DFT results

| Compound | Symmetry | System | Functional | Remark | Result | measured |
|---|---|---|---|---|---|---|
| Al2As4In3Sb | R3m | - | r²SCAN+D3(BJ) | - | electron effective mass m* 0.05 m_0 | - |
| cubic Laves phase Co2Zr | - | +1% (001) biaxial strain | EAM (force field) | - | min. optical phonon freq. at Γ (imag. as negative) 97.88 cm⁻¹ | - |
| Ta5Mo2 | R-3m | - | DFT (r2SCAN) | - | density of states within about 0.2 eV of the Fermi energy 0.936 states/eV per atom | - |
| kyanite (Al2O5Si) | - | ε_[100] = -1.6%, uniaxial | r²SCAN+D4 | - | electron effective mass m* 0.42 m_0 | - |
| B4CoCuFe2 | Imm2 | - | AM05 | - | theoretical electronic band gap 0.00 eV | - |
| PbSnS2 | Amm2 | +1% biaxial strain in the (001) plane | GW (G₀W₀@r²SCAN) | - | theoretical electronic band gap 1.05 eV | unstrained PbSnS2 (Pnma): optical gap = 1.05 eV |
| Cs2Se3SnTeZn | Cm | - | PBE0 | - | theoretical direct band gap 3.155 eV | - |
| SbSeTeTl | R3m | - | B3PW91 | - | theoretical direct band gap 0.765 eV | - |
| Ba7N2Sc3 | I4/mmm | - | DFT (PBEsol) | - | density of states within about 0.4 eV of the Fermi energy 1.580 states/eV per atom | - |
| C9H5N | P-1 | +1.5% (001) biaxial strain, out-of-plane dimension fixed | r²SCAN+D3(BJ) | - | harmonic mean of the directional hole effective masses 2.935 m_0; total energy per atom referenced to zero strain 0.307 meV atom⁻¹; mean biaxial stress (tension positive) 0.286 GPa | - |
| Ag2NiO4Pb | P2/m | - | CHGNet 0.3.0 (machine-learned potential) | not the ground state; without LO-TO splitting | maximum zone-center phonon frequency (no LO-TO splitting) 468 cm⁻¹ | - |
| CN4OZr6 | C2 | +3% (001) biaxial strain | r²SCAN+SOC | - | theoretical electronic band gap 0.00 eV | - |
| magnesium hexafluorostannate | R-3 | - | DFT (PBEsol) | - | theoretical electronic band gap 5.13 eV | - |
| Cu4Rh5 | I4/mmm | - | DFT (r2SCAN) | - | density of states within about 0.2 eV of the Fermi energy 1.458 states/eV per atom | - |
| GaIr4La2Si3 | P-4m2 | - | DFT (PBEsol) | - | elastic constant C33 262.1 GPa; elastic constant C44 73.17 GPa; Poisson's ratio (Hill) 0.346; longitudinal wave speed c_L in a polycrystal 4.732 km s⁻¹; speed of sound (shear waves, polycrystal) 2.295 km s⁻¹; Debye characteristic temperature from elastic data 295.7 K | - |
| GeHg3O4 | P1 | -1.5% (100) biaxial strain | HSE06+D3(BJ) | - | theoretical direct band gap 3.161 eV | - |
| cubic perovskite CsCdF3 | Pm-3m | - | PBEsol+D3(BJ) | - | 50th-percentile optical transition energy 12.63 eV | - |
| pyrite-type silicon dioxide | - | - | DFT (PBEsol) | - | V/N 7.4 Å^3/atom | SiO2 (P3121): volume = 12.58 Å³/atom (diffraction) |
| Cu2HgGeS3Se | Cm | - | hybrid DFT (HSE06) | - | theoretical electronic band gap 1.07 eV | - |
| InOP | C2/m | - | r²SCAN+D3(BJ) | - | enthalpy of formation -0.82 eV/atom | - |
| Cd4Mg2S3Se2Te | Cm | applied [100]–[010] shear of +5.4% | PBE0-1/3 | - | theoretical direct band gap 2.974 eV | - |
| PbTi2SnO6 | Amm2 | - | SevenNet-l3i5 (machine-learned potential) | - | min. optical phonon freq. at Γ (imag. as negative) 46.64 cm⁻¹ | - |
| N2OTi2 | P-3m1 | - | DFT (r2SCAN) | - | V/N 9.9 Å^3/atom | - |
| N5Zr4 | I4/m | +1.6% (001) biaxial strain, out-of-plane dimension fixed | DFT (r2SCAN) | - | average distance from each atom to its closest neighbor 2.196 angstrom; distance from nitrogen to the closest atom in its first coordination shell 2.190 angstrom; longest N bond length in the first coordination shell 2.484 angstrom | - |